Computed values

| Compound | Symmetry | Case | Theory | Remark | Top optical phonon [cm-1] | measured |
|---|---|---|---|---|---|---|
| Hf2V2CN3 | Cmmm | - | DFT-HSE06 | without LO-TO splitting | 763 | - |
| γ-Si3N4 | Fd-3m, No. 227 | biaxial ε_∥ = +2%, (111) plane | DFT-HSE06 | without LO-TO splitting | 954 | unstrained Si3N4 (P63/m): highest zone-centre phonon 1047 cm⁻¹ (Raman) |
| Cu2InAlO4 | C2/m, No. 12 | - | PET-OMAD-S (machine-learned potential) | without LO-TO splitting | 696 | - |
| B4N2PAs | P3m1, No. 156 | - | DFT-HSE06 | without LO-TO splitting | 1064 | - |
| COS | R3m, No. 160 | - | HSE06+D3 | without LO-TO splitting | 2103 | COS (R3m): highest zone-centre phonon 2004 cm⁻¹ (film, 65 K, infrared transmission at normal incidence) |
| cubic perovskite CsMgCl3 | - | - | B3PW91 | without LO-TO splitting | 210 | - |
| YCuPb5 | P4/mmm | - | PET-OMat-S (machine-learned potential) | without LO-TO splitting | 108 | - |
| GaAl4As4Bi | I-4m2, No. 119 | - | DFT-r2SCAN | without LO-TO splitting | 378 | - |
| Ba3Ga2O6 | I4/mmm | on the lattice of Sr3Ga2O6 | DFT (LDA) | without LO-TO splitting | 701 | - |
| Sn2PtS4Se2 | C2/m, No. 12 | - | r2SCAN+D3(BJ) | without LO-TO splitting | 326 | - |
| LiVSe3 | Cm | - | r2SCAN+D3(BJ)-ATM | without LO-TO splitting | 422 | - |
| Sr2CrWO6 double perovskite | I4/m, No. 87 | - | DFT-r2SCAN | without LO-TO splitting | 829 | - |
| ScSeF | C2/m | +0.75% biaxial strain in the (001) plane | HSE06+D3 | without LO-TO splitting | 381 | - |
| VRe2 | I4/mmm, No. 139 | - | DFT-r2SCAN | without LO-TO splitting | 295 | - |
| Sn7Ge3PbSi | P3m1, No. 156 | external pressure of 1.5 GPa | DFT-r2SCAN | without LO-TO splitting | 319 | - |
| Sn2SSe3 | C2/m, No. 12 | - | r2SCAN+D3(BJ) | without LO-TO splitting | 302 | - |